Computed values

Ti4Ga3 in P6/mmm / SevenNet-0 (machine-learned potential) (remark: without LO-TO splitting) / top zone-centre optical mode: 277 cm^-1
ordered PbS0.25Se0.5Te0.25 in R3m / GFN1-xTB (tight binding) (remark: without LO-TO splitting) / top zone-centre optical mode: 268 cm^-1
Ag2ZnPbTe4 in I-42m, at 3 GPa / PBEsol (remark: without LO-TO splitting) / top zone-centre optical mode: 205 cm^-1
Al3N2P in I-4m2 / r²SCAN (remark: without LO-TO splitting) / top zone-centre optical mode: 676 cm^-1
ordered Mo0.25W0.75 in Immm / r²SCAN (remark: without LO-TO splitting) / top zone-centre optical mode: 257 cm^-1
Al3BN2P2 in P-4m2 / PBEsol (remark: without LO-TO splitting) / top zone-centre optical mode: 716 cm^-1
BeZn4Se3Te2 in Imm2, -1.5% uniaxial strain along [010] / r²SCAN (remark: without LO-TO splitting) / top zone-centre optical mode: 487 cm^-1
La2AsTe in P4/mmm, on the lattice of La2AsSe / PBEsol (remark: without LO-TO splitting) / top zone-centre optical mode: 210 cm^-1
MnZn2CoSe4 in P-42m, +1.5% uniaxial strain along [001], other dimensions held / HSE06 (remark: without LO-TO splitting) / top zone-centre optical mode: 257 cm^-1
B3 magnesium sulfide / PBEsol (remark: without LO-TO splitting) / top zone-centre optical mode: 334 cm^-1; vs observed: MgS (Fm-3m): highest zone-centre phonon = 240 cm⁻¹ (infrared spectroscopy)
Mg4SeTe3 in I-42m, +1.6% biaxial strain in the (001) plane, other dimensions held / r²SCAN (remark: without LO-TO splitting) / top zone-centre optical mode: 282 cm^-1
Bi3S3Te2 in I4/mmm / r2SCAN+D3(BJ) (remark: without LO-TO splitting) / top zone-centre optical mode: 444 cm^-1
TlCdFBr2 in P21/m, (001)-plane biaxial strain: -1% / r2SCAN+rVV10 (remark: without LO-TO splitting) / top zone-centre optical mode: 334 cm^-1
A15 vanadium-gallium / r²SCAN (remark: without LO-TO splitting) / top zone-centre optical mode: 265 cm^-1
VPdGa in P-62m / MACE-MPA-0 (machine-learned potential) (remark: without LO-TO splitting) / top zone-centre optical mode: 200 cm^-1
PbTiO3 (PTO) in P21/m / PBEsol (remark: without LO-TO splitting) / top zone-centre optical mode: 797 cm^-1; vs observed: PbTiO3 (tetragonal, P4mm): highest zone-centre phonon = 794 cm⁻¹ (single crystal, A1(LO3) mode, Raman)
Pb3GeSSe3 in Cm / PBEsol (remark: without LO-TO splitting) / top zone-centre optical mode: 197 cm^-1
SrNi2As2 in I4/mmm, (100)-plane biaxial strain: +3% / HSE12s (remark: without LO-TO splitting) / top zone-centre optical mode: 235 cm^-1
BaAg2ZnSn in Imm2 / PBEsol (remark: without LO-TO splitting) / top zone-centre optical mode: 168 cm^-1
CaLiBi in I4/mmm / PET-OMAD-S (machine-learned potential) (remark: without LO-TO splitting) / top zone-centre optical mode: 289 cm^-1
SrTeF6 in C2/m / r²SCAN (remark: without LO-TO splitting) / top zone-centre optical mode: 562 cm^-1
HfZr4TaN6 in P3m1 / PET-MAD-S 1.6 (machine-learned potential) (remark: without LO-TO splitting) / top zone-centre optical mode: 679 cm^-1
FePt2Ni in P4/mmm, (001)-plane biaxial strain: +1% / HSE03 (remark: without LO-TO splitting) / top zone-centre optical mode: 229 cm^-1
Rh3AgGa2 in P2/m / r²SCAN (remark: without LO-TO splitting) / top zone-centre optical mode: 268 cm^-1
Sc2ZnGeN4 in I-4 / HSE06 (remark: without LO-TO splitting) / top zone-centre optical mode: 715 cm^-1
Ba2GeS4 in Ama2, at the lattice parameters of Ba2SiS4 / PBEsol (remark: without LO-TO splitting) / top zone-centre optical mode: 380 cm^-1
CaPdCu2 in R3m / PET-OMat-S (machine-learned potential) (remark: without LO-TO splitting) / top zone-centre optical mode: 225 cm^-1
RuPdP in F-43m / PBEsol (remark: without LO-TO splitting) / top zone-centre optical mode: 334 cm^-1
BaCaCuAg in Amm2 / PET-OMAD-S (machine-learned potential) (remark: without LO-TO splitting) / top zone-centre optical mode: 155 cm^-1
CaRuCuSi2 in I-4m2 / PBEsol (remark: without LO-TO splitting) / top zone-centre optical mode: 396 cm^-1
VB2 (vanadium diboride) in R-3m, under uniaxial strain of +1.6% in the [0001] direction, other dimensions fixed / SevenNet-0 (machine-learned potential) (remark: without LO-TO splitting) / top zone-centre optical mode: 957 cm^-1
AlInSi2O7 in C2 / MACE-MPA-0 (machine-learned potential) (remark: without LO-TO splitting) / top zone-centre optical mode: 1050 cm^-1